At the rev-vdW-DF2 level, Zr2WTiSe8 (P2/m) shows a length of lattice vector a of 6.124 Å, a lattice constant b of 7.154 Å, a lattice constant c of 6.191 Å, a mass per unit volume of 6.404 g/cc, a mean nearest-neighbour distance of 2.592 Å and a conventional-cell β of 90.08 °.

At the GGA-PBEsol level, H2CdO2 (Cm) shows a length of lattice vector a of 6.571 Å, a lattice constant b of 10.05 Å and a lattice constant c of 3.431 Å. In the lab, it shows b = 10.223 Å (X-ray diffraction, on the paper's own axes).

At the DFT-LDA level, hafnium replacing niobium (HfNb) in tetragonal niobium phosphide (NbP) (I4<sub>1</sub>md, tetragonal) (1 in 18) shows a length of lattice vector a of 3.303 Å, a lattice constant c of 11.28 Å, a ⟨d<sub>NN</sub>⟩ (dopant site, 6-fold coordination) of 2.548 Å and a lattice volume change on a per-atom basis of 0.701 %.

At the PBE+D3(BJ) level, chlorine replacing sulfur (ClS) in trigonal Pt<sub>3</sub>S<sub>2</sub>Se<sub>8</sub>Zr<sub>2</sub> (P-3m1, trigonal) (1 in 6) shows a length of lattice vector a of 3.714 Å, a lattice constant c of 27.11 Å, a ⟨d<sub>NN</sub>⟩ (dopant site, 3-fold coordination) of 2.720 Å and a lattice volume change on a per-atom basis of 0.539 %.

According to GGA-PBE, carbon replacing nitrogen (CN) (next to 2 Al) in monoclinic YScAl<sub>4</sub>N<sub>6</sub> (yttrium scandium aluminum nitride) (Cm, monoclinic) (16.7% C) has a length of lattice vector a of 5.671 Å, a lattice constant b of 10.35 Å, a lattice constant c of 5.105 Å, a ⟨d<sub>NN</sub>⟩ (dopant site, 2-fold coordination) of 2.002 Å and a lattice volume change on a per-atom basis of 2.271 %.

According to GGA-PBE, titania(B) has a length of lattice vector a of 12.27 Å, a lattice constant b of 3.755 Å and a lattice constant c of 6.625 Å. Measurements on it find a = 12.197, b = 3.754, c = 6.535 Å (on the paper's own axes).

According to GGA-PBEsol, Au substituting for Pd (site 2 of 4) in Pd4SiGe3 (P21/m) (6.25% Au) has a length of lattice vector a of 5.710 Å, a lattice constant b of 3.553 Å, a lattice constant c of 12.34 Å, a ⟨d<sub>NN</sub>⟩ (dopant site, 10-fold coordination) of 2.762 Å and a lattice volume change on a per-atom basis of 0.936 %.

At the GGA-PBEsol level, orthorhombic Al<sub>2</sub>O<sub>5</sub>Si (Cmcm, orthorhombic) shows a length of lattice vector a of 3.550 Å, a lattice constant b of 9.214 Å, a lattice constant c of 9.099 Å, a mass per unit volume of 3.616 g/cc, a mean nearest-neighbour distance of 1.783 Å and a smallest interatomic separation of 1.696 Å. Experiment gives Al2O5Si (andalusite, Pnnm) a density of 3.18 g/cm³ (printed as specific gravity).

At the GGA-PBEsol level, monoclinic NaOH (P21/m) shows a length of lattice vector a of 3.408 Å, a lattice constant b of 3.375 Å, a lattice constant c of 5.671 Å, a mass per unit volume of 2.127 g/cc, a mean nearest-neighbour distance of 1.420 Å and a conventional-cell β of 106.8 °. Measurements on NaOH (Cmcm) find a density of 2.03 g/cm³.

According to GGA-PBEsol, orthorhombic ZrTaSi<sub>4</sub> (zirconium tantalum silicide) (F222, orthorhombic) has a length of lattice vector a of 4.925 Å, a lattice constant b of 8.433 Å, a lattice constant c of 8.771 Å, a mass per unit volume of 7.011 g/cc, a mean nearest-neighbour distance of 2.590 Å and a smallest interatomic separation of 2.565 Å.

At the GGA-PBEsol level, rhombohedral GaAlP<sub>2</sub> (gallium aluminum phosphide) (R3m, rhombohedral) shows a length of lattice vector a of 3.857 Å, a lattice constant c of 18.89 Å, a mass per unit volume of 3.246 g/cc, a mean nearest-neighbour distance of 2.361 Å and a smallest interatomic separation of 2.360 Å.

According to PBE+D3(BJ), V substituting for W (site 1 of 2) in MoW3S8 (Imm2) (1 in 6) has a length of lattice vector a of 3.157 Å, a lattice constant b of 23.91 Å, a lattice constant c of 5.470 Å, a ⟨d<sub>NN</sub>⟩ (dopant site, 6-fold coordination) of 2.347 Å and a lattice volume change on a per-atom basis of -1.165 %.

At the PBE+D3(BJ) level, hexagonal tantalum diselenide (TaSe<sub>2</sub>) (P6<sub>3</sub>/mmc, hexagonal) shows a length of lattice vector a of 3.422 Å, a lattice constant c of 12.67 Å, a mass per unit volume of 8.756 g/cc, a mean nearest-neighbour distance of 2.595 Å and an average layer-to-layer distance of 6.337 Å. Experiment gives it a = 3.436 Å (2H (C27)) and a density of 8.66 g/cm³ (2H).

According to DFT-LDA, Heusler MnNi<sub>2</sub>Sb (Fm-3m, cubic) has a length of lattice vector a of 5.903 Å, a mass per unit volume of 9.499 g/cc, a mean nearest-neighbour distance of 2.556 Å and a smallest interatomic separation of 2.556 Å. In the lab, it shows a = 6.013 Å (Cu2AlMn type (L21)).

At the PBE+D3(BJ) level, Bi substituting for Se (site 3 of 4) in InGa3Se4 (P3m1) (1 in 16) shows a length of lattice vector a of 3.877 Å, a lattice constant c of 15.95 Å, a ⟨d<sub>NN</sub>⟩ (dopant site, 3-fold coordination) of 2.683 Å and a lattice volume change on a per-atom basis of 1.186 %.

At the GGA-PBEsol level, Bi substituting for Si in Hf2CSi (Pmn21) (1 in 8) shows a length of lattice vector a of 3.205 Å, a lattice constant b of 7.155 Å, a lattice constant c of 5.579 Å, a ⟨d<sub>NN</sub>⟩ (dopant site, 9-fold coordination) of 2.961 Å and a lattice volume change on a per-atom basis of 3.558 %.